Y10Ga3Te3 (P-62m); r2SCAN; bulk modulus 65 GPa
Ba2Sr3Ca2 (C2/m); r2SCAN; bulk modulus 12 GPa
Cs2CeSc2Se6 (C2/m); r2SCAN+rVV10; bulk modulus 34 GPa
Pd2PtCu9 (P4/mmm); r2SCAN; bulk modulus 175 GPa
B2 VFe; r2SCAN; bulk modulus 108 GPa; vs experiment: bulk modulus = 176 GPa (ultrasonic pulse-echo)
Pt2GaSi (P2_1/m); r2SCAN; bulk modulus 171 GPa
BiPS4 (P2_1/c); r2SCAN+rVV10; bulk modulus 21 GPa
vacancy-ordered double perovskite Cs2SnI6; r2SCAN+rVV10; bulk modulus 14 GPa